First-principles data

SrBaRu2O6 [Fm-3m] / AM05 (remark: doubtful) / average volume per atom 12.4 Å³ per atom
fcc Al, +1% uniaxial strain along [111] / EAM (force field) / average volume per atom 16.5 Å³ per atom [experiment: unstrained Al (Fm-3m): volume 16.60 Å³/atom (diffraction)]
LiAsI4 [C2/m] / PBEsol+D3 / average volume per atom 31.5 Å³ per atom
LaN3O9 [C2221] / GGA-PBEsol / average volume per atom 16.3 Å³ per atom